- delta-MoN (P6_3mc): r2SCAN+D3(BJ)-ATM cell volume per atom 10.0 Å³ per atom [experimental value: volume 10.01 Å³/atom (diffraction)]
- CaFeLa2O6 (R-3), +0.5% uniaxial strain along [0001]: GGA-PBEsol cell volume per atom 12.7 Å³ per atom
- HfS8Zr3 (I-42m), at 1.5 GPa: r²SCAN cell volume per atom 20.6 Å³ per atom
- GeO6Si2 (C222), -1% biaxial strain in the (010) plane: GGA-PBEsol cell volume per atom 14.5 Å³ per atom
- CdCu2SnTe4 (I-42m), at 0.5 GPa: PET-OMAD-S (machine-learned potential) cell volume per atom 29.3 Å³ per atom
- Y2InGaO6 (P-6m2), at 2 GPa: GGA-PBEsol cell volume per atom 13.0 Å³ per atom
- HfO8Ti3 (C222): PET-MAD-S 1.6 (machine-learned potential) cell volume per atom 12.0 Å³ per atom
- LuSi2NbO8 (I-4m2): GGA-PBEsol cell volume per atom 10.7 Å³ per atom